Simulation summary

formula	symmetry	system	functional	remark	result	measured
W7ReSi4	P4/mmm, no. 123	-	r2SCAN	-	formation energy per atom -0.16 eV/atom	-
ScTaSi2O8	I-4m2, no. 119	H interstitial	r2SCAN, against HSE06's band edges	-	position of the defect's donor level below E_CBM 0.93 eV; deepest defect level measured from the nearest band edge 0.93 eV; E_f(H_i⁺) at the VBM referenced to H2(g) -1.91 eV	-
Cs2PbTe2	Ibam, no. 72	-	G0W0 from r2SCAN, before the exciton	-	one-shot GW bandgap before subtracting the exciton binding energy 2.74 eV	-
Ru2TiSi(311)	Fm-3m, no. 225	-	r2SCAN	-	E_surf 3.14 J/m²	-
ThCr4C4	I4/m, no. 87	-	r2SCAN	-	highest magnetic moment on any atom 1.39 Bohr magnetons; μ0M 0.00 T; absolute spin polarisation at the Fermi level 0.00 %; energy gain of the FM state over the most stable alternative spin configuration -22 meV per magnetic atom	-
Y3Pd15Bi2	P4/mmm, no. 123	H interstitial	r2SCAN	-	binding energy of a single interstitial H atom 0.31 eV; effective volume of one added hydrogen atom 3.0 Å^3; total magnetic moment of the cell with one extra H atom relative to the pristine cell 0.00 Bohr magnetons	-
ordered Ga0.5Al0.5As	Pna2_1, no. 33	carriers: holes, level: amset, length: 16, thickness: 5, oxide: 1, gates: 2, supply: 0.7, off: -8	r2SCAN	-	pFET subthreshold swing 68 mV per decade; p-MOSFET drain-induced barrier lowering 43 mV/V; μp along the channel 262 cm²/(V s); Fröhlich scattering rate of holes in the channel 14.9 per ps	-
CdGe3Se4	R3m	-	r2SCAN+rVV10	-	ρ_calc 5.87 g/cm^3; E_hull (compound itself excluded from the hull) 52 meV/atom; cohesive energy per atom 3.35 eV/atom; N(EF) 0.05 per eV per atom	-
SiC	P6_3/mmc, no. 194	-	r2SCAN	-	atomic volume 10.5 Å³/atom	SiC (R3m): volume 10.33 Å³/atom (diffraction)
Ba2Mg4Cu6Si3	R-3m, no. 166	-	r2SCAN	-	shear modulus 30 GPa; E 73 GPa	-
Eu3GaO	Pm-3m, no. 221	-	r2SCAN	the magnetic order is undecided	net magnetization 4.29 μB per atom	-
Al4Si3O12	P2_12_12, no. 18	-	r2SCAN	-	net magnetization 0.00 μB per atom	-
La6Th2O8Te5	I4/mmm, no. 139	-	r2SCAN	-	shear modulus 33 GPa; E 85 GPa	-
MgHfSi2O7	Imma, no. 74	-	HSE06	-	computed smallest direct gap 5.23 eV	-
L12 CoNi3	Pm-3m, no. 221	-	r2SCAN	-	K0 213 GPa	-
Bi2Se	P-3m1, no. 164	-	r2SCAN+rVV10	-	shear modulus 19 GPa; E 47 GPa	-